First-principles data

* SnSiO4 (space group P21), (010)-plane biaxial strain: +0.5%: PBEsol (remark: doubtful) hole mass (harmonic mean over directions) 4.648 m_e
* Sn2PtPd (space group Pmn21): PBEsol longest distance from Pd to its first shell of neighbours 3.157 Å
* Mo2Se3Te, free-standing 2D crystal: PBE (remark: doubtful) ionization potential 5.40 eV
* CuZr (space group Pm-3m), (001)-plane biaxial strain: -0.75%: EAM (force field) energy relative to the unstrained cell 0.546 meV/atom, mean in-plane stress, positive in tension -0.626 GPa
* Al2InSc2N5 (space group C2/m), (010)-plane biaxial strain: -0.5%: PBEsol volume 10.3 Å³ per atom
* AlGa3As4 (space group Cm): GW (G₀W₀@PBE) calculated band gap 1.57 eV [measured: Ga0.75Al0.25As (alloy, F-43m): band gap 1.81 eV (film, 300 K, direct, reflectivity)]
* WMoTiSi3 (space group Amm2): MACE-MPA-0 (machine-learned potential) energy of formation -0.34 eV per atom
* GaLaO3 (space group Pm-3m): optB88-vdW (remark: doubtful) hole mass (harmonic mean over directions) 0.972 m_e
* La3Co5ZrO14 (space group P1): PBE+U net moment 0.17 μB per atom
* Sn3Ge5 (space group Pm), pressurized to 1 GPa: r2SCAN density of states within about 0.4 eV of the Fermi level 0.050 states/eV per atom
* MnCo2Fe (space group C2/m): PBEsol energy of formation 0.09 eV per atom
* CaCl2, sheet, +1.5% uniaxial strain in its plane, at right angles to a shortest lattice vector: HSE06@PBE ionization potential 9.15 eV
* wurtzite AlN (space group P63mc), -1.5% uniaxial strain along [11-20]: PBE static permittivity 8.6 [measured: unstrained AlN (hexagonal, P63mc): static permittivity 9.1]
* ZnCaO2 (space group C2/m): PBEsol (remark: doubtful) hole mass (harmonic mean over directions) 1.140 m_e
* BN, free-standing 2D crystal, biaxial in-plane strain ε = +3%: Tersoff (force field) (remark: without LO-TO splitting) top optical phonon 1485 cm⁻¹
* GaInN2 (space group Cm): PBEsol0 calculated smallest direct gap 2.190 eV [measured: In0.5Ga0.5N (alloy, wurtzite, P63mc): band gap 1.75 eV (film, 295 K, optical absorption)]
* MoWO6, free-standing 2D crystal, biaxial in-plane strain ε = +1.6%: PBE energy relative to the unstrained cell 4.481 meV/atom, mean in-plane stress, positive in tension 2.698 N/m
* NaCl-type NaI, (111)-plane biaxial strain: +1%: AM05 mean electron mass 0.28 electron masses
* wurtzite MgS: PBE0@PBE calculated smallest direct gap 5.073 eV
* Zn2Mg2S3Se (space group P3m1), fixed Cd2Zn2S3Se cell: PBEsol calculated smallest direct gap 1.680 eV
* GaAlP2 (space group P3m1), (0001)-plane biaxial strain: -1%: PET-MAD-S 1.6 (machine-learned potential) volume 20.1 Å³ per atom
* GaBP2 (space group P3m1): PW91 (remark: without LO-TO splitting) top optical phonon 694 cm⁻¹
* RbCoAlF6 (space group Imma): PBE+U energy of formation -3.25 eV per atom
* Cu2CsBr3 (space group Cmcm), pressurized to 2 GPa: LDA volume 24.2 Å³ per atom [measured: Cu2CsBr3 (Cmcm) at ambient pressure: volume 29.52 Å³/atom (diffraction)]